- Al3Ga3N4As2 (Amm2), at 20 GPa: GGA-PBEsol N(E) within ~0.4 eV of EF 0.192 states/eV per atom
- BaTiO3 (Amm2): GGA-PBEsol relative energy vs. the P4mm polymorph -0.99 meV atom⁻¹
- tetragonal NbO₄Sc (P4̄m2): SCAN hole effective mass (harmonic mean over directions) 1.290 m_e
- tetragonal PbTiO3 (P4mm), +0.8% biaxial strain in the (001) plane: GGA-PBEsol volume 12.5 Å³ per atom; vs expt.: unstrained PbTiO3 (P4mm): volume 12.66 Å³/atom (90 K, diffraction)
- AuBr, nanosheet, isotropic in-plane strain of -1%: GGA-PBE VBM depth below vacuum 5.39 eV
- Co (Fm-3m), spins alternating (111) planes: GGA-PBEsol (remark: doubtful) total energy with respect to the ferromagnetically initialised solution 126.7 meV per Co atom
- sulvanite-type Cu₃S₄Ta: PET-OMAD-S+D3(BJ) (machine-learned potential) volume 18.9 Å³ per atom
- tetragonal PtTe (P4₂/mmc): WC (remark: without LO-TO splitting) highest Γ-point phonon frequency 225 cm⁻¹; vs expt.: PtTe (R-3m): highest zone-centre phonon 185.1 cm⁻¹ (film, Raman)
- tetragonal CaMgSe₈Te₂ (I4̄): GGA-PBEsol N(E) within ~0.4 eV of EF 0.471 states/eV per atom
- monoclinic GeN₄Si₂ (Pm): GGA-PBE smallest first-neighbour distance of germanium 1.819 angstrom, distance from germanium to the furthest atom in its first coordination sphere 1.865 angstrom
- GeZr3O8 (Pmm2): GGA-PBE theoretical band-gap energy 1.88 eV
- monoclinic C₂HfN₂Zr₃ (Cm), biaxially strained by +1.5% in the (100) plane: GGA-PBE distance from zirconium to the furthest atom in its first coordination sphere 2.372 angstrom, lattice strain perpendicular to the (100) planes -0.890 %
- zincblende AsGa (F4̄3m): PBEsol+D3(BJ) effective mass of electrons 0.02 m_e; vs expt.: electron mass 0.07 m_e (band edge)
- LiO₄V₂ spinel, initial space group Fd-3m: GGA-PBE N(E) within ~0.4 eV of EF 0.633 states/eV per atom, degree of spin polarisation around EF 75.30 %, largest single-site spin moment (m_max) 1.318 Bohr magnetons, relative energy vs. the P21/m polymorph -48.72 meV atom⁻¹
- rhombohedral AlGaO₃ (R3̄): GGA-PBE volume 9.5 Å³ per atom
- NaLiTaNbO6 (R3): GGA-PBEsol hole effective mass (harmonic mean over directions) 2.897 m_e
- hexagonal CoNbSi (P6̄2m), sheared by +3.38% between the [0001] and [11̄00] axes: r2SCAN meta-GGA average nearest-neighbor distance ⟨dNN⟩ 2.420 angstrom, smallest first-neighbour distance of silicon 2.334 angstrom, distance from silicon to the furthest atom in its first coordination sphere 2.635 angstrom
- zincblende BP: GW (G₀W₀@PBEsol) theoretical minimum direct band gap 4.289 eV; vs expt.: BP (F-43m): smallest direct gap 4.25 eV (film, photo- and electroreflectance)
- orthorhombic CsCuSe₂ (Cmcm): DFT-LDA (remark: without LO-TO splitting) highest Γ-point phonon frequency 312 cm⁻¹
- orthorhombic Cd₂HgMgSe₄ (Pmm2), -3% uniaxial strain parallel to [010]: GLLB-SC effective mass of electrons 0.11 m_e
- Ga2NP (P-6m2), on the lattice of Al2NP: rev-vdW-DF2 average nearest-neighbor distance ⟨dNN⟩ 2.088 angstrom, mean bond length between the Ga site and its 3 nearest neighbours 2.088 angstrom
- orthorhombic FeNiPdPt (Pmmm), biaxially strained by +1.5% in the (010) plane: WC total magnetic moment per atom 1.16 Bohr magnetons per atom
- cubic Ge₂O₆TaTi (Fm3̄m): PET-OMAD-S (machine-learned potential) volume 12.0 Å³ per atom
- tetragonal BrClLi₆O₂ (P4/mmm), biaxially strained by -1% in the (001) plane: r2SCAN meta-GGA lowest zone-center optical phonon frequency (negative if imaginary) 117.2 cm⁻¹
- WCuAl10 (R-3): PET-OMat-S (machine-learned potential) formation energy from the elements -0.04 eV atom⁻¹
- rocksalt CsF (Fm3̄m), at 2 GPa: DFT-LDA effective mass of electrons 1.01 m_e
- spinel CdS₄Y₂ (Fd3̄m), biaxially strained by +3% in the (001) plane: r2SCAN meta-GGA hole effective mass (harmonic mean over directions) 0.620 m_e, energy difference ΔE with respect to the unstrained lattice 10.48 meV atom⁻¹, half-trace of the in-plane stress tensor (compression negative) 2.185 GPa
- CrFeB4 (P-6m2), +2% uniaxial strain along [1-100], other dimensions held: PW91 theoretical band-gap energy 0.00 eV
- trigonal Hf₂S₃Se₃Ti (P3m1), biaxially strained by +1.2% in the (0001) plane: PBE+D3(BJ) theoretical minimum direct band gap 0.231 eV
- tetragonal Ba₂HfO₆Re (P4/mmm), sheared by +1.12% between the [110] and [001] axes: SCAN N(E) within ~0.2 eV of EF 0.246 states/eV per atom, energy difference ΔE with respect to the unstrained lattice 0.511 meV atom⁻¹, shearing stress 1.025 GPa
- FePt2Ni (P3m1): EAM (force field) arithmetic mean of the Voigt and Reuss shear moduli 53.79 GPa, Young's modulus (Voigt–Reuss–Hill average) 148.0 GPa, C11 282.7 GPa, C12 191.8 GPa, C13 141.8 GPa, C33 272.5 GPa
- PtNi2Fe3 (P3m1): r2SCAN meta-GGA N(E) within ~0.2 eV of EF 0.743 states/eV per atom, degree of spin polarisation around EF -65.86 %, largest single-site spin moment (m_max) 3.055 Bohr magnetons